rock-salt PbSe, -1.6% axial strain in the [110] direction by DFT-PBEsol -> density 8.407 g/cm³, mean distance to the nearest neighbour 3.043 Å, shortest distance from Se to its first shell of neighbours 3.043 Å, longest distance from Se to its first shell of neighbours 3.053 Å, mean transverse strain 0.521 % [expt.: unstrained PbSe (Fm-3m): density = 8.27 g/cm³ (theoretical (fully dense) density)]
B20 NiSi [P213], +3.6% uniaxial strain along [111], other dimensions held by DFT-PBEsol -> density of states within about 0.2 eV of the Fermi level 0.360 states/eV per atom, energy relative to the unstrained cell 12.23 meV/atom, uniaxial stress, positive in tension 9.466 GPa
Ge3Si3N8 [P-6], +1% uniaxial strain along [0001] by DFT-PBEsol -> lowest optical phonon at the zone centre (negative if imaginary) 135.5 cm⁻¹, mean electronic relative permittivity 4.746
rock-salt TmN by SevenNet-l3i5 (machine-learned potential) -> longitudinal speed of sound in a polycrystal 5.562 km/s, transverse speed of sound in a polycrystal 3.371 km/s, elastic Debye temperature 461.1 K
Sr3Ni2O5F2 [I4/mmm] by PBE+U -> lattice constant a 3.839 Å, lattice constant c 21.91 Å
Bi3SbTe6 [R3m] by PBE+D3(BJ) -> volume 33.1 Å³/atom
PdNi2 [Immm], +2% isotropic strain within the (010) plane by DFT-PBEsol -> lattice constant a 2.657 Å, lattice constant b 3.421 Å, lattice constant c 7.932 Å, density 10.31 g/cm³, mean distance to the nearest neighbour 2.505 Å, shortest distance from Pd to its first shell of neighbours 2.572 Å
Ag2CuSn [Pmm2], -0.8% isotropic strain within the (001) plane by DFT-PBEsol -> longest distance from Sn to its first shell of neighbours 2.999 Å, strain normal to the (001) plane 1.127 %
Tl2ZnZrS4 [C2/m], +2% isotropic strain within the (001) plane by DFT-PBE -> electron effective mass 0.59 m_e
HfZrO4 [Pmmn], at 1.5 GPa by DFT-PBE -> calculated smallest direct gap 4.170 eV
Ag2TaNbO6 [P4/m] by HSE06@PBE -> calculated band gap 3.30 eV
MgFeClBr3, 2D sheet by HSE03 -> largest spin moment on one atom 3.619 μB
Fe2MoO6 [P42/mnm] by PBE+U -> calculated gap between filled and empty bands at the mesh's k-points, which can be wider than the band gap (0 if under 0.1 eV) 1.78 eV
ZnTe [P63/mmc] by DFT-PBE -> volume 24.0 Å³/atom [expt.: ZnTe (F-43m): volume = 28.08 Å³/atom (diffraction)]
Sc3InN4 [R-3m], +2.4% axial strain in the [1-100] direction by PET-OMat-S (machine-learned potential) -> volume 12.1 Å³/atom
orthorhombic Ni2Si, +3% axial strain in the [100] direction by PET-OMat-S (machine-learned potential) -> volume 11.1 Å³/atom [expt.: unstrained Ni2Si (Pnma): volume = 10.92 Å³/atom (diffraction)]
VCrMo2N4 [P-3m1] by DFT-PBE (remark: doubtful) -> density of states within about 0.2 eV of the Fermi level 0.600 states/eV per atom
wurtzite ZnS [P63mc] by MACE-MPA-0 (machine-learned potential) -> shear modulus (Hill average) 30.84 GPa, Young's modulus (Hill average) 80.44 GPa, elastic constant C11 113.4 GPa, elastic constant C12 54.41 GPa, elastic constant C13 37.48 GPa, elastic constant C33 129.9 GPa [expt.: shear modulus = 33.3 GPa (single crystal), Young's modulus = 87.3 GPa (single crystal), C11 = 131.2 GPa, C12 = 59 GPa (single crystal, ultrasonic), C13 = 50.9 GPa, C33 = 140 GPa (single crystal, ultrasonic)]
VNb2TaC4 [R3m], +0.5% axial strain in the [0001] direction by DFT-PBE -> density of states within about 0.2 eV of the Fermi level 0.406 states/eV per atom, energy relative to the unstrained cell 0.340 meV/atom, uniaxial stress, positive in tension 2.178 GPa
MoSeS [P-6m2] by PBE+D3(BJ) -> lattice constant a 3.211 Å, lattice constant c 24.82 Å, density 6.202 g/cm³, mean distance to the nearest neighbour 2.454 Å, shortest distance from Se to its first shell of neighbours 2.516 Å, longest distance from Se to its first shell of neighbours 2.523 Å
pyrophanite (MnTiO3), ε_biax = -4.5% in the (0001) plane, all other strains zero by DFT-r2SCAN -> calculated smallest direct gap 1.573 eV
2H-CuGaO2 [P63/mmc] by DFT-PBE -> calculated band gap 0.76 eV [expt.: CuGaO2 (delafossite): optical gap = 3.6 eV (direct absorption edge)]
AgLiH2O2 [Pm], at 8 GPa by RPBE -> calculated band gap 0.00 eV
α-CsPbI3 by GW (G0W0 from LDA) -> calculated smallest direct gap 2.002 eV